hybrid DFT (HSE06) run on ordered KTe₀.₅Se₁.₅ (P2₁/c) finished: computed bandgap = 2.55 eV
DD-r2SCANH run on pyrochlore samarium dititanate (remark: 4f levels left out) finished: computed bandgap = 4.92 eV; vs observed: optical gap = 3.8 eV (pyrochlore, powder, 298 K, direct, UV-visible absorption Tauc plot)
HSEsol run on Ga4SnSe8 (R3m) finished: computed bandgap = 0.50 eV
DFT (r2SCAN) run on Sc2GaTe (Cmcm) finished: computed bandgap = 0.00 eV
DFT (r2SCAN) run on AgAl4 (R-3m) finished: computed bandgap = 0.00 eV
DFT (r2SCAN) run on ZrIrSi (Pnma) finished: computed bandgap = 0.00 eV; vs observed: band gap = 0 eV (C37 (Co2Si type), a metal, no gap)
hybrid DFT (HSE06) run on kesterite Cu₂BeSnSe₄ finished: computed bandgap = 1.30 eV
DD-r2SCANH with spin-orbit coupling run on ZrSnS₃ (Pnma) finished: computed bandgap = 1.42 eV; vs observed: band gap = 1.16 eV (powder, optical measurement)
r2SCANh run on gallium orthoarsenate (Cmmm) finished: computed bandgap = 2.70 eV
DFT (r2SCAN) run on Zr₃NbO (P4/mbm) finished: computed bandgap = 0.00 eV
r2SCAN+rVV10 run on PaC (Fm-3m) finished: computed bandgap = 0.00 eV
hybrid DFT (HSE06) run on Cu₂BeSiS₄ (I4̄2m) finished: computed bandgap = 2.71 eV